First-principles data

1. Ru₃Ba₄O₁₀ [Cmce]: B3LYP unit-cell parameter a 5.857 Å, b-axis length 13.353 Å, lattice parameter c 13.282 Å [lab value: a = 5.782, b = 13.279, c = 13.088 Å (300 K, neutron powder diffraction, on the paper's own axes)]
2. lanthanum nickel dicarbide [Amm2]: r2SCAN0 atomic volume 13.8 Å³ per atom
3. cementite-type Pd₃Si: r2SCANh unit-cell parameter a 5.840 Å, b-axis length 7.537 Å, lattice parameter c 5.239 Å [lab value: a = 5.735, b = 7.555, c = 5.26 Å (diffraction, on the paper's own axes)]
4. lacunar spinel V₄GaS₈ [F4̄3m]: MS2 unit-cell parameter a 9.833 Å [lab value: a = 9.661 Å (300 K, X-ray powder diffraction)]
5. C15 Cu₂Mg: PET-OMATPES (a learned potential that was trained on r2SCAN), at its own relaxed structure and not DFT's atomic volume 14.0 Å³ per atom [lab value: volume = 14.42 Å³/atom (diffraction)]
6. Pb7Bi4Se13 [C2/m]: DFT (r2SCAN) ΔEf -0.57 eV/atom
7. bismuth telluride chloride [P6₃mc]: PBE+D3 atomic volume 32.5 Å³ per atom
8. B20 MnSi [P213]: revPBE unit-cell parameter a 4.538 Å [lab value: a = 4.548 Å (B20 (FeSi type))]
9. iridium(IV) selenide [Pnma]: B3LYP unit-cell parameter a 21.388 Å, b-axis length 3.812 Å, lattice parameter c 6.070 Å [lab value: a = 20.94, b = 3.74, c = 5.93 Å (diffraction, on the paper's own axes)]
10. α-bismuth triselenide: DFT (PBEsol) elastic constant C33 30.5 GPa, elastic constant C44 20.2 GPa, elastic constant C66 29.7 GPa
11. spinel tin(IV) nitride: rVV10 unit-cell parameter a 9.206 Å [lab value: a = 9.033 Å (powder X-ray diffraction)]
12. trithorium tetranitride [R3̄m]: SCAN atomic volume 16.9 Å³ per atom [lab value: volume = 16.96 Å³/atom (diffraction)]